Computed values

Q: What does HSEsol give for MgLi2SiS4 (I-42m, no. 121) (at the lattice parameters of MgLi2SiSe4)?
A: The calculated Eg^dir is 3.887 eV and the median of the optical transition energies is 8.034 eV.

Task: estimate the DFT-HSE06 result for In3Cu2Co2Sb3 (P3m1, no. 156).
Answer: lowest ω_opt(Γ) (< 0 if imaginary) 47.88 cm^-1

Task: estimate the PET-OMat-S (machine-learned potential) result for PdNi2Zn (P4/mmm, no. 123).
Answer: single-crystal elastic constant C44 81.34 GPa, Poisson's ratio (Voigt–Reuss–Hill average) 0.363, polycrystalline longitudinal elastic wave velocity vl 4.885 km/s, transverse elastic wave velocity in the polycrystal 2.267 km/s and Debye temperature from elastic constants 326.4 K

Task: estimate the DFT-PBEsol result for MnFe2Al3 (Cmmm, no. 65) (2 GPa).
Answer: V/N 11.7 Å³/atom

Q: What does DFT-PBEsol give for CaYAg2Ga4 (Amm2, no. 38) ([100] axis strained uniaxially by -1.5%)?
A: The density of states within about 0.2 eV of the Fermi energy is 0.308 states/eV per atom, the E_strain is 1.582 meV/atom and the uniaxial tensile stress (negative in compression) is -1.567 GPa.

Q: What does DFT (LDA) give for Cd4Ag4Bi3Sb (I4mm, no. 107)?
A: The density of states within about 0.4 eV of the Fermi energy is 0.320 states/eV per atom.

Q: What does r²SCAN+rVV10 give for tritungsten carbide (W3C) (Pnma, no. 62)?
A: The V/N is 12.9 Å³/atom.

Task: estimate the DFT-r2SCAN result for Cs2CrBr6 (Fm-3m, no. 225) ([110] axis strained uniaxially by +2%).
Answer: density of states within about 0.2 eV of the Fermi energy 1.604 states/eV per atom, spin polarization near EF 50.01 %, largest local magnetic moment (spin contribution) 2.900 Bohr magnetons, E_strain 0.269 meV/atom and uniaxial tensile stress (negative in compression) 0.189 GPa

Q: What does DFT-r2SCAN give for AuAgCl6 (P312, no. 149) (remark: doubtful: the gap is so narrow that the bands may be inverted)?
A: The effective mass of electrons is 1.06 m_0.

Q: What does PET-MAD-S 1.6 (machine-learned potential) give for Ru6Al5Sn (Cmmm, no. 65)?
A: The lowest ω_opt(Γ) (< 0 if imaginary) is 116.8 cm^-1.

Q: What does DD-RSH-CAM give for Sn2Ge3O8 (C2/m, no. 12)?
A: The calculated Eg^dir is 5.617 eV.

Q: What does DFT-r2SCAN give for SrHOI (C2/m, no. 12)?
A: The shear modulus (VRH average) is 8.95 GPa, the aggregate Young's modulus Y (VRH) is 24.02 GPa, the Poisson's ratio (Voigt–Reuss–Hill average) is 0.341, the polycrystalline longitudinal elastic wave velocity vl is 3.046 km/s and the transverse elastic wave velocity in the polycrystal is 1.495 km/s.

Q: What does rVV10 give for C52H32N6 (P-1) (at 1 GPa) (remark: doubtful)?
A: The lattice parameter along the a axis is 8.001 angstrom, the lattice parameter c is 14.40 angstrom and the dilatation ΔV/V is -5.907 %.
Experiment gives C52H32N6 (P-1) a = 8.654, b = 8.868, c = 14.316 Å (single crystal, 295 K, single-crystal X-ray diffraction, on the paper's own axes).

Q: What does DFT-r2SCAN give for TaW2AlC2 (P63/mmc)?
A: The calculated energy band gap is 0.00 eV.

Q: What does HSE06+D3(BJ) give for Hf2TiS4Se2 (Cm, no. 8)?
A: The calculated energy band gap is 0.88 eV.

Task: estimate the DFT (LDA) result for indium monoselenide (InSe) (C2/m, no. 12).
Answer: calculated energy band gap 1.01 eV
Experiment gives InSe (rhombohedral, R3m) a band gap of 1.32 eV (indirect).

Task: estimate the MS0 result for Sc3CoAg2 (P4/mmm).
Answer: net magnetization 0.10 μB per atom

Task: estimate the DFT (LDA) result for BaBiF6 (C2/m, no. 12) (at the lattice parameters of CaBiF6).
Answer: density of states within about 0.2 eV of the Fermi energy 0.520 states/eV per atom

Q: What does PET-OMat-S+D3(BJ) (machine-learned potential) give for In3GaTe4 (P3m1, no. 156)?
A: The shear modulus (VRH average) is 13.63 GPa, the aggregate Young's modulus Y (VRH) is 34.70 GPa, the single-crystal elastic constant C11 is 52.66 GPa, the single-crystal elastic constant C12 is 19.87 GPa, the single-crystal elastic constant C13 is 12.88 GPa and the single-crystal elastic constant C33 is 37.67 GPa.

Q: What does optB88-vdW give for tin ditelluride (SnTe2) (P-3m1, no. 164) (remark: without LO-TO splitting)?
A: The maximum zone-center phonon frequency (no LO-TO splitting) is 129 cm^-1.

Q: What does PBEsol+SOC give for Mn3PtPdNi7 (Pmmm, no. 47)?
A: The net magnetization is 1.16 μB per atom.

Task: estimate the HSEsol result for Sr3Au2Sn3Pb (P1, no. 1) (P1 chemical order, 50% hetero-pairs).
Answer: density of states within about 0.4 eV of the Fermi energy 0.323 states/eV per atom

Q: What does DFT-PBEsol give for Pt6Zn3Al2Ga (Cmmm)?
A: The bulk modulus B is 201 GPa.

Q: What does r²SCAN+D3(BJ) give for ZrSeTe (P2_1/m, no. 11) (4 GPa)?
A: The lattice parameter along the a axis is 6.182 angstrom, the unit cell dimension b is 3.794 angstrom, the lattice parameter c is 6.578 angstrom, the density ρ is 6.410 g/cm³, the average distance from each atom to its closest neighbor is 2.724 angstrom and the shortest Te–X distance (X in the first shell) is 2.856 angstrom.

Q: What does rSCAN give for NiAs-type beryllium telluride?
A: The V/N is 19.4 Å³/atom.

Task: estimate the DFT-r2SCAN result for La2PtAu (Pmc2_1, no. 26).
Answer: heat of formation -1.10 eV per atom

Q: What does DFT-HSE06 give for BeCu2SiSe4 (Fmm2)?
A: The calculated energy band gap is 1.73 eV.

Q: What does DFT-HSE06 give for Zr2FeAl3 (P6_3/mmc, no. 194) (remark: not the ground state)?
A: The calculated energy band gap is 0.00 eV.

Task: estimate the WC result for FeCoPtNi (Pmmm, no. 47) ([010] axis strained uniaxially by +1.5%).
Answer: density of states within about 0.2 eV of the Fermi energy 0.741 states/eV per atom, Fermi-surface average of vF 3.668 10⁵ m/s, spin polarization near EF -36.73 % and largest local magnetic moment (spin contribution) 2.879 Bohr magnetons

Task: estimate the r²SCAN+D3(BJ) result for Ti4SnS10 (C2/m, no. 12) (at the lattice parameters of Hf4SnS10).
Answer: average distance from each atom to its closest neighbor 2.428 angstrom and mean Ti-site bond distance (CN = 6) 2.472 angstrom

Q: What does DFT (LDA) give for Sc2TiIn (P4/mmm, no. 123)?
A: The V/N is 20.0 Å³/atom.

Q: What does SOGGA11 give for Cr2TiTe2Se2 (Cm, no. 8) (-1.5% strain along [100], no Poisson relaxation)?
A: The net magnetization is 0.89 μB per atom.